First-principles data

At the revPBE level, ordered Ge1.5Si1.5C [R3m] shows a mean atomic volume of 16.9 Å3/atom. According to GGA-PBE, FeNbAs2Cl2 [P-6m2] (remark: doubtful: it includes the strain energy of another functional's geometry) has a ΔHf of -0.41 eV atom⁻¹. According to r2SCAN+rVV10, MnFe3Pt2Ni2 [Pmmm] has a magnetization M of 1.93 μB/atom. At the GGA-PBEsol level, CoNi3Ge2Si2 [Pm] shows a lattice constant a of 5.292 Å, a b-axis lattice constant of 3.259 Å, a lattice parameter c of 5.722 Å, a density of 7.345 g/cm³, a mean distance to the closest neighbouring atom of 2.288 Å and a β (conventional cell) of 90.06 degrees. At the WC level, ordered W0.75Mo0.25O3 [Pmm2] ((001) in-plane biaxial strain of -1.6%) shows a mean atomic volume of 13.7 Å3/atom. According to GGA-PBE, Y2GeSnO7 [Cm] has an arithmetic mean of the Voigt and Reuss shear moduli of 38.41 GPa, a Young's modulus (Voigt–Reuss–Hill average) of 102.2 GPa, a ν_VRH of 0.331, a longitudinal sound velocity vl (polycrystalline) of 5.665 km s⁻¹ and a polycrystalline shear wave velocity of 2.848 km s⁻¹. At the SevenNet-0 (machine-learned potential) level, Hf2ZrTaO8 [Pmm2] (remark: without LO-TO splitting) shows a highest optical phonon frequency at Γ of 593 1/cm. According to GGA-PBE, an ultrathin sheet of WS2 has a calculated band-gap energy of 1.81 eV. According to SCAN, Ca3Hf3Sn2C2 [P-4m2] has a D(E) averaged from about 0.2 eV below to about 0.2 eV above EF of 0.513 states/eV per atom. At the GGA-PBE level, rhombohedral BaTiO3 [R3m] (external pressure of 4 GPa) shows a density of 5.939 g/cm³, a mean distance to the closest neighbouring atom of 2.065 Å and a minimum pair distance r_min around Ti sites of 1.885 Å. In experiments on BaTiO3 (phase not stated) at ambient pressure, the density is 6.02 g/cm³ (with 0.45 wt% Fe2O3). According to GGA-PBEsol, a sheet of FeSe (+1.5% biaxial strain in its plane) (remark: doubtful) has a D(E) averaged from about 0.2 eV below to about 0.2 eV above EF of 0.667 states/eV per atom, an energy difference ΔE with respect to the unstrained lattice of 3.764 meV atom⁻¹ and an average in-plane stress (tensile positive) of 1.222 N/m. According to GGA-PBE, KNbS3 [R3m] has a mean atomic volume of 24.2 Å3/atom. At the GW (G₀W₀@PBE) level, tetragonal GeO2 ((100) in-plane biaxial strain of -1%) shows a calculated minimum direct band gap of 3.303 eV. Experimentally, unstrained GeO2 (rutile, P42/mnm) has a band gap of 4.68 eV. At the GGA-PBE level, La2Au4AgAl [R-3m] shows a D(E) averaged from about 0.2 eV below to about 0.2 eV above EF of 0.503 states/eV per atom. At the CHGNet 0.3.0 (machine-learned potential) level, fergusonite LuTaO4 [C2/c] ((010) in-plane biaxial strain of -1%) shows an energy difference ΔE with respect to the unstrained lattice of 2.441 meV atom⁻¹ and a half-trace of the in-plane stress tensor (compression negative) of -3.347 GPa. At the GGA-PBE level, ZrTi2TaVN5 [Imm2] (-4.5% uniaxial strain along [001], other dimensions held) shows a D(E) averaged from about 0.2 eV below to about 0.2 eV above EF of 0.505 states/eV per atom, a degree of spin polarisation around EF of 17.62 %, a maximum atom-resolved spin moment of 0.895 μB, an energy difference ΔE with respect to the unstrained lattice of 34.38 meV atom⁻¹ and a uniaxial stress σ (positive in tension) of -24.91 GPa. According to GGA-PBE, Y3ScCu4 [Im-3m] ((001) in-plane biaxial strain of -1.5%) has a mean atomic volume of 19.9 Å3/atom. According to MACE-MPA-0 (machine-learned potential), PbCd5Se6 [P3m1] has a mean atomic volume of 31.8 Å3/atom. At the GGA-PBEsol level, AgCuAs2S2 [Pmc2_1] (+1.6% strain along the [100] axis, no transverse cell relaxation) shows a D(E) averaged from about 0.4 eV below to about 0.4 eV above EF of 0.125 states/eV per atom, an energy difference ΔE with respect to the unstrained lattice of 1.328 meV atom⁻¹ and a uniaxial stress σ (positive in tension) of 1.320 GPa. According to r²SCAN, ZnGeN2 [Ima2] (external pressure of 10 GPa) has a lattice constant a of 5.467 Å, a b-axis lattice constant of 6.743 Å, a lattice parameter c of 5.179 Å, a density of 5.776 g/cm³, a mean distance to the closest neighbouring atom of 1.826 Å and a smallest first-neighbour distance of zinc of 1.898 Å. According to rigid-ion Morse (force field), GeSi2O6 [C2] (+2% [001] uniaxial strain) has an energy difference ΔE with respect to the unstrained lattice of 1.255 meV atom⁻¹ and a uniaxial stress σ (positive in tension) of 1.439 GPa. According to r²SCAN, CsAuSe [Cmcm] ((001) in-plane biaxial strain of +1.5%) has a mh* (harmonic average over directions) of 0.879 m_0, an energy difference ΔE with respect to the unstrained lattice of 1.250 meV atom⁻¹ and a half-trace of the in-plane stress tensor (compression negative) of 0.383 GPa. According to HSEsol, VCr2AlO6 [R3] (+2% biaxial strain in the (0001) plane) (remark: not the ground state) has a magnetization M of 0.80 μB/atom. According to PET-OMat-S (machine-learned potential), InN (+1.5% strain along the [1-100] axis, no transverse cell relaxation) (remark: without LO-TO splitting) has a highest optical phonon frequency at Γ of 525 1/cm. When InN (F-43m) is measured, the highest zone-centre phonon is 457 cm⁻¹ (film, Raman scattering). At the r²SCAN level, Sc2InAlO6 [R3] shows a mean atomic volume of 11.1 Å3/atom. According to rev-vdW-DF2, FeNiP2S6 [C2] has a ⟨dNN⟩ (Fe site, 6-fold coordination) of 2.471 Å. According to SevenNet-0 (machine-learned potential), Ge3N4 [P31c] (+1.2% [0001] uniaxial strain) has an energy difference ΔE with respect to the unstrained lattice of 1.313 meV atom⁻¹ and a uniaxial stress σ (positive in tension) of 2.731 GPa. According to HSEsol, Ba2CaB2O6 [C2/m] has a calculated band-gap energy of 5.75 eV. At the r²SCAN level, AgAl3 [P-6m2] shows a mean atomic volume of 16.3 Å3/atom. At the GGA-PBE level, MgCd2Zn2O5 [C2/m] (remark: doubtful: the gap is so narrow that the bands may be inverted) shows a conduction-band effective mass of 0.16 m_0. At the WC level, beta-NiAl shows a D(E) averaged from about 0.2 eV below to about 0.2 eV above EF of 0.413 states/eV per atom and a mean Fermi speed of 7.369 10⁵ m/s. At the mBJ level, Mg4Zn4S5Se3 [R3m] shows a conduction-band effective mass of 0.30 m_0.